Simulation summary

Formula  Space group  Case  Method  Remark  Volume [Å3/atom]  experiment
W3V  Cmmm  -  r2SCAN  -  15.3  -
Ga5As3Se3  Pmm2  -  PBEsol  -  23.7  -
TiKF5  Immm  -  BLYP+U  -  19.4  -
VCa5O6  C2/m  +2% uniaxial deformation along [010]  r2SCANh  not the ground state  13.1  -
Hg2SeTe  I-42d  -  r2SCAN  doubtful: two programs disagree under PBEsol  32.4  -
InTi2C MAX phase  -  -2.25% uniaxial deformation along [0001]  PBEsol  -  14.5  -
N  P63/mmc  +4.5% uniaxial deformation along [11-20]  r2SCAN+rVV10  -  19.4  -
hexagonal GaP  -  (10-10) biaxial strain, ε = +3.6%  PBEsol  -  21.1  unstrained GaP (F-43m): volume 20.24 Å³/atom (diffraction)
ZnSiN2  R3m  at p = 10 GPa  r2SCAN+D3(BJ)  -  9.9  -
Ru3Mo  P63/mmc  -  HSE06  -  13.7  -
SnMgTe2  P3m1  -  rVV10  -  35.7  -
C16 NiZr2  I4/mcm  -  r2SCAN  -  18.3  volume 18.32 Å³/atom (diffraction)